Calculated properties

Q: What does rev-vdW-DF2 give for SnGeSeTe [Pmn2_1]?
A: The lattice constant a is 4.155 Å, the lattice constant b is 11.39 Å, the lattice constant c is 4.710 Å, the density is 5.930 g/cm³ and the mean distance to the nearest neighbour is 2.776 Å.

Q: What does DFT-r2SCAN give for Mg4CaBaP4 [P2/m] (+1% biaxial strain parallel to (100))?
A: The lattice constant a is 7.266 Å, the lattice constant b is 4.339 Å, the lattice constant c is 7.529 Å, the density is 2.788 g/cm³, the mean distance to the nearest neighbour is 2.696 Å and the shortest distance from Ba to its first shell of neighbours is 3.195 Å.

Task: estimate the DFT-PBE result for TaVO5 [C2/m] (-1% biaxial strain in the (001) plane).
Answer: lattice constant a 8.069 Å, lattice constant b 6.472 Å, lattice constant c 8.833 Å, density 4.537 g/cm³, mean distance to the nearest neighbour 1.775 Å and shortest distance from Ta to its first shell of neighbours 1.821 Å

Task: estimate the DFT-r2SCAN result for NbTiGe2 [Cmmm] (-1.5% biaxial strain parallel to (001)).
Answer: lattice constant a 3.593 Å, lattice constant b 4.673 Å, lattice constant c 7.692 Å, density 7.355 g/cm³, mean distance to the nearest neighbour 2.613 Å and shortest distance from Ge to its first shell of neighbours 2.594 Å

Q: What does DFT-PBE give for CdHgPCl [Pmm2] (-1.2% biaxial strain in the (010) plane)?
A: The lattice constant a is 4.524 Å, the lattice constant b is 4.467 Å, the lattice constant c is 5.730 Å, the density is 5.441 g/cm³, the mean distance to the nearest neighbour is 2.533 Å and the shortest distance from Hg to its first shell of neighbours is 2.443 Å.

Task: estimate the DFT-PBE result for Ba3HfTi2O9 [Amm2] (+2% uniaxial strain along [001]).
Answer: lattice constant a 4.059 Å, lattice constant b 17.39 Å, lattice constant c 5.913 Å, density 6.606 g/cm³, mean distance to the nearest neighbour 2.124 Å and shortest distance from Hf to its first shell of neighbours 2.035 Å

Task: estimate the DFT-r2SCAN result for HgZn7SeTe7 [Pm] (+1% uniaxial strain along [001]).
Answer: lattice constant a 7.462 Å, lattice constant b 4.304 Å, lattice constant c 14.34 Å, density 5.877 g/cm³, mean distance to the nearest neighbour 2.624 Å and shortest distance from Te to its first shell of neighbours 2.627 Å

Task: estimate the DFT-PBEsol result for In3PSb2 [Imm2] (uniaxial [100] strain of -1.5%).
Answer: lattice constant a 4.391 Å, lattice constant b 13.38 Å, lattice constant c 6.341 Å, density 5.515 g/cm³, mean distance to the nearest neighbour 2.637 Å and shortest distance from Sb to its first shell of neighbours 2.789 Å

Q: What does DFT-PBEsol give for Zn3Cd3S5Se [Cm]?
A: The lattice constant a is 19.73 Å, the lattice constant b is 3.977 Å, the lattice constant c is 6.924 Å, the density is 4.756 g/cm³, the mean distance to the nearest neighbour is 2.384 Å and the β of the conventional cell is 96.80 °.

Q: What does DFT-r2SCAN give for MoWN2 [Pmm2] (uniaxial [100] strain of -1%)?
A: The lattice constant a is 2.831 Å, the lattice constant b is 2.881 Å, the lattice constant c is 4.973 Å, the density is 12.60 g/cm³, the mean distance to the nearest neighbour is 2.169 Å and the shortest distance from N to its first shell of neighbours is 2.155 Å.

Q: What does PBE+U give for Gd3NdCu2Si6 [P6/mmm]?
A: The lattice constant a is 8.047 Å and the lattice constant c is 4.189 Å.

Q: What does DFT-PBEsol give for InSc5N6 [Cmmm] (-3% biaxial strain parallel to (001))?
A: The lattice constant a is 4.362 Å, the lattice constant b is 13.11 Å, the lattice constant c is 4.584 Å, the density is 5.370 g/cm³, the mean distance to the nearest neighbour is 2.156 Å and the shortest distance from Sc to its first shell of neighbours is 2.116 Å.

Task: estimate the DFT-r2SCAN result for Al5CuNbTi [P4/mmm] (+1% biaxial strain parallel to (001)).
Answer: lattice constant a 3.836 Å, lattice constant c 8.510 Å, density 4.499 g/cm³, mean distance to the nearest neighbour 2.712 Å, shortest distance from Nb to its first shell of neighbours 2.712 Å and longest distance from Nb to its first shell of neighbours 2.914 Å

Task: estimate the DFT-PBEsol result for Nb3Zr2C2N3 [Cm] (uniaxial [100] strain of +3%).
Answer: lattice constant a 10.82 Å, lattice constant b 3.166 Å, lattice constant c 7.755 Å, density 7.642 g/cm³, mean distance to the nearest neighbour 2.205 Å and shortest distance from C to its first shell of neighbours 2.160 Å

Task: estimate the DFT-PBEsol result for GaAl4N5 [R3m] (-0.8% biaxial strain parallel to (0001)).
Answer: lattice constant a 3.088 Å, lattice constant c 38.24 Å, density 3.909 g/cm³, mean distance to the nearest neighbour 1.892 Å, shortest distance from Ga to its first shell of neighbours 1.916 Å and longest distance from Ga to its first shell of neighbours 1.951 Å

Q: What does PBE+D3(BJ) give for ZnSn3O4 [Pmm2] (-0.75% biaxial strain parallel to (001))?
A: The lattice constant a is 3.789 Å, the lattice constant b is 7.715 Å, the lattice constant c is 4.697 Å, the density is 5.872 g/cm³, the mean distance to the nearest neighbour is 2.119 Å and the shortest distance from O to its first shell of neighbours is 1.992 Å.

Q: What does DFT-PBEsol give for MgCdZnO3 [P3m1] (-1% biaxial strain in the (0001) plane)?
A: The lattice constant a is 3.068 Å, the lattice constant c is 7.763 Å, the density is 6.563 g/cm³, the mean distance to the nearest neighbour is 2.156 Å, the shortest distance from Mg to its first shell of neighbours is 2.111 Å and the longest distance from Mg to its first shell of neighbours is 2.125 Å.

Task: estimate the DFT-PBEsol result for NiPd2PtSi4 [Pm] (uniaxial [100] strain of -1%).
Answer: lattice constant a 5.393 Å, lattice constant b 3.503 Å, lattice constant c 5.897 Å, density 8.628 g/cm³, mean distance to the nearest neighbour 2.371 Å and shortest distance from Pd to its first shell of neighbours 2.398 Å

Task: estimate the DFT-r2SCAN result for TiSi2GeO8 [P-1] (at 4 gigapascals).
Answer: lattice constant a 4.332 Å, lattice constant b 5.118 Å, lattice constant c 5.127 Å, density 4.853 g/cm³, mean distance to the nearest neighbour 1.786 Å and shortest distance from Si to its first shell of neighbours 1.745 Å

Q: What does DFT-PBEsol give for Zr7Sr2O16 [R-3]?
A: The lattice constant a is 6.390 Å, the lattice constant c is 26.72 Å, the density is 5.641 g/cm³ and the mean distance to the nearest neighbour is 2.118 Å.

Q: What does DFT-r2SCAN give for Sn3Ge4SeTe6 [Cm]?
A: The lattice constant a is 7.851 Å, the lattice constant b is 4.280 Å, the lattice constant c is 24.86 Å, the density is 5.993 g/cm³, the mean distance to the nearest neighbour is 2.841 Å and the β of the conventional cell is 98.38 °.

Q: What does DFT (LDA) give for AlGaAs2 [Cm]?
A: The lattice constant a is 20.57 Å, the lattice constant b is 3.962 Å, the lattice constant c is 6.521 Å, the density is 4.624 g/cm³, the mean distance to the nearest neighbour is 2.427 Å and the β of the conventional cell is 90.00 °.

Task: estimate the DFT-PBEsol result for Ag3Cd [P63/mmc] (-0.75% uniaxial strain along [0001]).
Answer: lattice constant a 5.815 Å, lattice constant c 4.718 Å, density 10.48 g/cm³, mean distance to the nearest neighbour 2.888 Å, shortest distance from Cd to its first shell of neighbours 2.904 Å and longest distance from Cd to its first shell of neighbours 2.908 Å

Q: What does DFT-PBE give for β-Lu2Si2O7 (+3% biaxial strain parallel to (001))?
A: The lattice constant a is 6.966 Å, the lattice constant b is 9.135 Å, the lattice constant c is 4.625 Å, the density is 6.002 g/cm³, the mean distance to the nearest neighbour is 1.752 Å and the shortest distance from Si to its first shell of neighbours is 1.647 Å.
In experiments on Lu2Si2O7 (C2/m), a = 6.762, b = 8.835, c = 4.711 Å (293 K, X-ray diffraction, on the paper's own axes). In experiments on unstrained Lu2Si2O7 (type C (monoclinic), C2/m), the density is 6.02 g/cm³ (powder, 293 K, pycnometer).

Task: estimate the DFT-PBEsol result for LiTiV2O6 [Cm] (-1.6% biaxial strain in the (100) plane).
Answer: lattice constant a 12.50 Å, lattice constant b 2.887 Å, lattice constant c 5.757 Å, density 4.149 g/cm³, mean distance to the nearest neighbour 1.935 Å and shortest distance from Ti to its first shell of neighbours 1.877 Å

Q: What does PBE+D3(BJ) give for Ga2TeSe [P-6m2]?
A: The lattice constant a is 3.939 Å, the lattice constant c is 16.19 Å, the density is 5.282 g/cm³, the mean distance to the nearest neighbour is 2.512 Å, the shortest distance from Se to its first shell of neighbours is 2.527 Å and the longest distance from Se to its first shell of neighbours is 2.527 Å.

Task: estimate the DFT-r2SCAN result for GeSi2C2Sn [Imm2] (at 6 GPa).
Answer: lattice constant a 3.163 Å, lattice constant b 3.514 Å, lattice constant c 15.59 Å, density 5.205 g/cm³, mean distance to the nearest neighbour 1.996 Å and shortest distance from C to its first shell of neighbours 1.880 Å

Q: What does DFT-PBE give for TiCu [R-3m]?
A: The lattice constant a is 2.711 Å, the lattice constant c is 13.73 Å, the density is 6.351 g/cm³, the mean distance to the nearest neighbour is 2.711 Å and the shortest distance from Cu to another atom is 2.711 Å.
Experiment gives TiCu (amorphous) a density of 6.25 g/cm³.

Task: estimate the PBE+U result for FeAg2NaO3 [P4_2/mnm].
Answer: lattice constant a 9.801 Å and lattice constant c 4.235 Å

Q: What does DFT (LDA) give for Ta2Si [I4/mcm]?
A: The lattice constant a is 6.093 Å, the lattice constant c is 5.009 Å, the density is 13.93 g/cm³, the mean distance to the nearest neighbour is 2.570 Å, the shortest distance from Si to its first shell of neighbours is 2.504 Å and the longest distance from Si to its first shell of neighbours is 2.602 Å.
As measured, it has a = 6.157, c = 5.039 Å (Al2Cu type, tetragonal) and a density of 13.5 g/cm³ (C16, calculated from lattice constants).

Task: estimate the DFT-PBEsol result for a sheet of VOBr.
Answer: lattice constant a 3.364 Å, lattice constant b 3.837 Å, mean distance to the nearest neighbour 2.131 Å, height between the outermost atoms 5.240 Å, shortest distance from V to its first shell of neighbours 1.951 Å and longest distance from V to its first shell of neighbours 2.074 Å

Q: What does DFT-r2SCAN give for GeSb2Se2Te2 [R-3m] (-3% biaxial strain parallel to (0001))?
A: The lattice constant a is 4.029 Å, the lattice constant c is 39.72 Å, the density is 6.506 g/cm³, the mean distance to the nearest neighbour is 2.877 Å, the shortest distance from Ge to its first shell of neighbours is 2.765 Å and the longest distance from Ge to its first shell of neighbours is 2.765 Å.